Q: What does PBEsol give for Sn5SiO12 (Cm)?
A: The CBM effective mass is 0.30 m_0.

Q: What does PBEsol give for SrH2CaO2BrCl (Cm)?
A: The ΔE_f is -2.14 eV per atom.

Measurements on unstrained CaO (Fm-3m) find a highest zone-centre phonon of 311 cm⁻¹.
Task: estimate the PBEsol+D3(BJ) result for CaO (under +5.4% shear between [110] and [001]) (remark: without LO-TO splitting).
Answer: ω_max(Γ) 295 1/cm

Task: estimate the r²SCAN result for Co4MnSc (No. 216) (keeping the YMnCo4 lattice) (remark: without LO-TO splitting).
Answer: ω_max(Γ) 309 1/cm

Q: What does r²SCAN give for AlPd5 (No. 123)?
A: The c-axis resistivity–mean free path product is 12.76 10⁻¹⁶ Ω m².

Task: estimate the PET-OMat-S (machine-learned potential) result for Cd2Hg2S3Te (No. 160).
Answer: lowest q = 0 optical phonon frequency ν_opt (minus sign if imaginary) 17.69 1/cm

Q: What does PBEsol give for BeCN2 (No. 122)?
A: The lowest q = 0 optical phonon frequency ν_opt (minus sign if imaginary) is 134.3 1/cm, the average κ_L at 300 K is 23.88 W m-1 K-1, the 300 K lattice thermal conductivity (LTC) transverse to the c axis is 18.91 W m-1 K-1, the lattice thermal conductivity in the c direction at 300 K is 33.80 W m-1 K-1 and the isotopically pure lattice thermal conductivity κ_pure at 300 K, averaged over x, y and z is 23.91 W m-1 K-1.

Q: What does PBEsol+U give for NbO2Sr (No. 166)?
A: The density of states within about 0.4 eV of the Fermi energy is 0.446 states/eV per atom.

Q: What does r²SCAN give for CsNa2BiBr6 (R3) (+1.2% biaxial strain in the (0001) plane)?
A: The calculated energy gap is 3.89 eV.

As measured, GaN (P63mc) at ambient pressure has a volume of 11.52 Å³/atom (diffraction).
Q: What does GFN1-xTB (tight binding) give for zincblende GaN (No. 216) (at 8 GPa)?
A: The average volume per atom is 12.0 Å³ per atom.

As measured, unstrained AgInSe2 (I-42d) has a highest zone-centre phonon of 219 cm⁻¹ (single crystal, polarised far-infrared reflectivity at room temperature).
Task: estimate the PET-OMAD-S (machine-learned potential) result for chalcopyrite AgInSe2 (I-42d) (-1.5% uniaxial strain along [110]) (remark: without LO-TO splitting).
Answer: ω_max(Γ) 202 1/cm

Task: estimate the HSE06 result for α-Ta2C (P-3m1) (+3.6% shear strain between [11-20] and [1-100]).
Answer: lowest q = 0 optical phonon frequency ν_opt (minus sign if imaginary) 121.4 1/cm

Task: estimate the PBEsol result for In2Pd (No. 225).
Answer: lowest q = 0 optical phonon frequency ν_opt (minus sign if imaginary) 130.9 1/cm

Q: What does optB88-vdW give for AuInNiSn (No. 156)?
A: The average volume per atom is 20.2 Å³ per atom.

In experiments on LuNiSb (F-43m), the volume is 20.04 Å³/atom (diffraction).
Task: estimate the PBEsol result for half-Heusler LuNiSb (F-43m).
Answer: average volume per atom 19.7 Å³ per atom

Task: estimate the HSE06 result for GaN6Sc2Y3 (No. 12).
Answer: density ρ 5.559 g/cm³, average nearest-neighbour interatomic distance 2.251 Å, lattice parameter a 10.31 Å, cell parameter along the b axis 4.726 Å, lattice constant c 6.569 Å and lattice parameter β (conventional cell) 107.7 °